Simulation summary

At the HSE06 level, KLaS₄Si [P2₁/m, monoclinic] shows a calculated min. direct gap of 3.68 eV.

According to HSE06, diamond-cubic Ge [Fd-3m] has a calculated min. direct gap of 0.88 eV.

According to PBE, InPd₂ [Pnma, orthorhombic] has a calculated density of 10.65 g/cm³, a decomposition energy ΔE_d (compound minus competing phases) of -8 meV/atom, an E_coh of 3.75 eV/atom and a D(E_F) of 0.43 per eV per atom.

According to r2SCAN, Tm6In2B [Fm-3m] (remark: 4f moments left out) has a magnetization M of 0.00 μ_B/atom.

At the a study of an altermagnet's splitting in HSE06 (with r2SCAN's k-mesh correction) level, MnO₂Zn [Pna2₁, orthorhombic] shows a HSE06 mean altermagnetic band splitting of 0.013 eV.

Experimentally, Li2CO3 (C2/c) has a bulk modulus of 31.5 GPa (powder, high-pressure neutron diffraction). According to r2SCAN, lithium carbonate (Li₂CO₃) [P4₂mc, tetragonal] has a bulk elastic modulus of 57 GPa.

According to r2SCAN+U, ClCo₄O₉P₂ [Cc, monoclinic] has a maximum local magnetic moment of 2.74 μ_B, a magnetization of 0.00 T and an energetic preference for ferromagnetism over the lowest-lying alternative ordering of -49 meV per magnetic atom.

According to r2SCAN, AuCuMn [Pnma, orthorhombic] has a magnetization M of 1.36 μ_B/atom.

At the r2SCAN level, rhodium oxyhydroxide (RhO(OH)) [Pmn2₁, orthorhombic] shows a calculated density of 6.87 g/cm³ and a decomposition energy ΔE_d (compound minus competing phases) of -69 meV/atom.

At the r2SCAN+rVV10 level, Na2Au [I4/mcm] shows a magnetization M of 0.00 μ_B/atom.

At the r2SCAN level, potassium dicyanamide (KC₂N₃) [P1, triclinic] shows a calculated density of 2.17 g/cm³, a decomposition energy ΔE_d (compound minus competing phases) of 13 meV/atom and an E_coh of 5.32 eV/atom.

According to r2SCAN+U, MnO₆Ra₂Si [Pmc2₁, orthorhombic] has a calculated band gap of 2.82 eV.

According to r2SCAN, BeCrLa₃S₇ [P6₃, hexagonal] has a largest altermagnetic splitting between spin-up and spin-down bands of 0.07 eV and an energy of the lowest non-altermagnetic order relative to the lowest altermagnetic order of 0.1 meV per magnetic atom.

At the r2SCAN+rVV10 level, LiO2 [R-3m] shows a calculated density of 2.44 g/cm³, a decomposition energy ΔE_d (compound minus competing phases) of 31 meV/atom, an E_coh of 3.48 eV/atom and a D(E_F) of 0.26 per eV per atom.

According to r2SCAN+rVV10, Br₆Li₂Sn [R-3, rhombohedral] has a magnetization M of 0.00 μ_B/atom.

At the r2SCAN+rVV10 level, Rb3OBr [Pm-3m] shows a mean atomic volume of 31.9 Å^3/atom.

At the a learned potential, which relaxed it where DFT didn't level, magnesium metaborate (MgB₂O₄) [P2₁/c, monoclinic] shows a V (MLIP-relaxed) of 8.96 Å^3/atom, an energy of formation from structural optimisation using only a machine-learning force field of -2.841 eV/atom and an energy above hull after MLIP-only relaxation of 58 meV/atom.

According to DD-r2SCANH with spin-orbit coupling, AIS (AgInS₂) [Pna2₁, orthorhombic] has an E_g^dir − E_g (DD-r2SCANH) of 0.00 eV.

According to PBE, N₈Si₆Sr [Imm2, orthorhombic] has a calculated min. direct gap of 3.62 eV.

According to a learned potential, which relaxed it where DFT didn't, CaCu3P2 [P-3m1] has a V (MLIP-relaxed) of 15.28 Å^3/atom, an energy of formation from structural optimisation using only a machine-learning force field of -0.442 eV/atom and an energy above hull after MLIP-only relaxation of 102 meV/atom.

When V2O5 (Pmmn) is measured, the density is 3.357 g/cm³ and the cohesive energy is 5.68 eV per atom (atomization enthalpy at 298 K, from measured heats, thermochemical cycle). At the r2SCAN level, B-vanadium(V) oxide [C2/c, monoclinic] shows a calculated density of 4.23 g/cm³, a decomposition energy ΔE_d (compound minus competing phases) of 47 meV/atom and an E_coh of 5.79 eV/atom.

According to r2SCAN, Be₃Ni₂Ti [P6/mmm, hexagonal] has a modulus of rigidity (G) of 98 GPa and a Young's modulus of 246 GPa.

According to HSEsol, AgAuBr₆Rb₂ [C2/m, monoclinic] has a calculated band gap of 1.52 eV.

According to r2SCAN+rVV10, AsCl₂O₁₂Rb₅ [R3m, rhombohedral] has a formation energy per atom of -1.19 eV/atom.